C18H6F10 (P-1): calculated and measured properties

### Volume
| source | value | notes |
|---|---|---|
| r²SCAN+rVV10 | 10.58 Å³/atom | calculated |
| experiment | 11.31 Å³/atom | 183 K, diffraction |